Computed values

## InAl3Se6 (Cm)
LDA results
remark: doubtful: it includes the strain energy of another functional's geometry
E_f: -0.75 eV per atom

## tetragonal EuPdRuAs2 (P4/nmm)
PBE results
E_f: -0.74 eV per atom

## Ir
WC results
near-Fermi-level density of states (DOS, window half-width ≈ 0.2 eV): 0.893 states/eV per atom
mean Fermi speed: 8.075 10⁵ m/s

## trigonal NbSn2S6 (P-3m1)
PET-OMAD-S (machine-learned potential) results
remark: doubtful: it includes the strain energy of another functional's geometry
E_f: -0.61 eV per atom

## tetragonal Mg5Cd3S8 (P-42m)
HSE06 results
calculated direct gap Eg,dir: 3.523 eV

## Zr3SSe5, sheet
HSE06 results
calculated energy gap: 1.26 eV

## orthorhombic W3MoS8 (Pmm2), -0.5% (010) biaxial strain
PET-OMat-S+D3(BJ) (machine-learned potential) results
energy difference ΔE with respect to the unstrained lattice: 0.714 meV atom⁻¹
mean in-plane stress (negative in compression): -1.346 GPa

## 1T-HfSe2, +2.25% [11-20]/[0001] shear strain
PET-MAD-S 1.6+D3(BJ) (machine-learned potential) results
energy difference ΔE with respect to the unstrained lattice: 0.399 meV atom⁻¹
stress in shear: 0.186 GPa

## orthorhombic BAlNAs (Pmc21)
r2SCAN+D3(BJ) results
hole effective mass mh* harmonically averaged over directions: 0.251 m_e

## rhombohedral HfZr2NbO8 (R-3m)
r2SCAN+rVV10 results
V/N: 10.7 Å³ per atom

## trigonal LaYO3 (P3m1), +2.25% (10-10) biaxial strain
GW (G₀W₀@PBE) results
calculated energy gap: 5.84 eV

## 10H-ZnS (P63mc), -0.5% [11-20] uniaxial strain
PBEsol results
electron effective mass: 0.17 m_e
experiment: unstrained ZnS (phase not stated): electron mass = 0.28 m_e (at Γ)

## rhombohedral CaMnO3 (R-3)
PBEsol+U results
max. atomic spin moment ms: 2.849 μ_B
experiment: CaMnO3 (perovskite, Pnma): ordered moment = 2.6 μB (for Mn, neutron diffraction)

## Be3Fe20C6 (Fm-3m)
PBE results
max. atomic spin moment ms: 2.030 μ_B

## CsSnI2Br (P4/mmm), +0.8% biaxial strain in the (001) plane
revPBE results
lowest optical phonon frequency at Γ (imaginary shown as negative): -57.48 cm^-1

## cubic perovskite CaSnO3
HSE06@PBE results
calculated energy gap: 3.10 eV
experiment: CaSnO3 (Pnma): band gap = 4.6 eV (powder, diffuse reflectance)

## γ-Ag5Zn8, under uniaxial strain of +3% in the [111] direction, other dimensions fixed
PBEsol results
mean nearest-neighbour distance: 2.651 angstrom
shortest Zn–neighbor distance in the first coordination shell: 2.626 angstrom
maximum first-shell Zn–neighbour separation r_max: 3.029 angstrom

## rhombohedral Sr2SiCO6 (R32), fixed Ca2SiCO6 cell
mBJ results
calculated energy gap: 6.53 eV

## tetragonal BaCu3Ga4 (P4/mmm), +1% (001) biaxial strain
PET-OMat-S (machine-learned potential) results
energy difference ΔE with respect to the unstrained lattice: 0.842 meV atom⁻¹
mean in-plane stress (negative in compression): 0.680 GPa

## orthorhombic TaMoNbWN4 (Pmm2), +4.5% [100]/[010] shear strain
rSCAN results
near-Fermi-level density of states (DOS, window half-width ≈ 0.2 eV): 0.382 states/eV per atom

## monoclinic Ge2In2STe4 (Cm)
PET-OMAD-S (machine-learned potential) results
E_f: -0.17 eV per atom

## hexagonal K2Hg2PSb (P-6m2)
MACE-MPA-0+D3(BJ) (machine-learned potential) results
G_VRH: 15.81 GPa
Young's modulus (Voigt–Reuss–Hill average): 40.10 GPa
stiffness matrix element C11: 82.26 GPa
stiffness matrix element C12: 44.68 GPa
stiffness matrix element C13: 13.52 GPa
stiffness matrix element C33: 22.16 GPa

## trigonal VSi4C5 (P3m1)
PBEsol results
near-Fermi-level density of states (DOS, window half-width ≈ 0.2 eV): 0.258 states/eV per atom
electron spin polarization in an energy window around EF: -11.78 %
max. atomic spin moment ms: 0.408 μ_B

## cubic BaSnO3, -1% (111) biaxial strain
PET-OMAD-S (machine-learned potential) results
V/N: 13.9 Å³ per atom
experiment: unstrained BaSnO3 (Pm-3m): volume = 13.87 Å³/atom (diffraction)

## B2 MgLi (Pm-3m)
MACE-MPA-0 (machine-learned potential) results
V/N: 20.3 Å³ per atom

## hexagonal CaIn2 (P63/mmc), -2.4% (0001) biaxial strain
r2SCAN results
remark: doubtful
energy difference ΔE with respect to the unstrained lattice: 13.53 meV atom⁻¹

## orthorhombic AuGaTe2 (Cmmm), P4/mmm-ordered, unlike-pair fraction 67%
PBE results
mass density: 8.700 g cm⁻³
mean nearest-neighbour distance: 2.904 angstrom

## trigonal SbBP2 (P3m1)
PET-MAD-S 1.6 (machine-learned potential) results
remark: without LO-TO splitting
top zone-centre optical mode: 785 cm^-1

## Cu5Al3 (P-6m2)
PW91 results
near-Fermi-level density of states (DOS, window half-width ≈ 0.2 eV): 0.249 states/eV per atom

## orthorhombic InGa2Al2Sb5 (Imm2), (100) biaxial strain, ε∥ = +2%, ε⊥ = 0
PBEsol results
energy difference ΔE with respect to the unstrained lattice: 8.547 meV atom⁻¹
mean in-plane stress (negative in compression): 2.219 GPa

## MgInAlO4 (R3m)
PBEsol results
E_f: -2.45 eV per atom

## orthorhombic NiSBr (Pmmn)
vdW-DF results
lowest optical phonon frequency at Γ (imaginary shown as negative): 62.27 cm^-1